DFT results

According to MACE-MPA-0 (machine-learned potential), CoRh (space group P-6m2) has an elastic stiffness coefficient c44 of 97.79 GPa, a ν_VRH of 0.280, a longitudinal wave velocity of the polycrystalline aggregate of 6.053 km s⁻¹, an isotropic aggregate VS of 3.346 km s⁻¹ and a θD from elastic constants of 473.3 K.

According to r²SCAN, marcasite FeS2 (space group Pnnm) (+2% biaxial strain in the (001) plane) (remark: without LO-TO splitting) has a highest phonon wavenumber at q = 0 (without LO–TO splitting) of 430 cm⁻¹. In the lab, unstrained FeS2 (Pnnm) shows a highest zone-centre phonon of 455 cm⁻¹ (Raman scattering).

At the HSE06@PBE level, alpha-BeBr2 (-1.2% uniaxial strain along [001]) shows a calculated bandgap of 6.5 eV.

According to GGA-PBEsol, trigonal Ba3Hf2SnO9 (space group P-3m1) has an average volume per atom of 14 Å³/atom.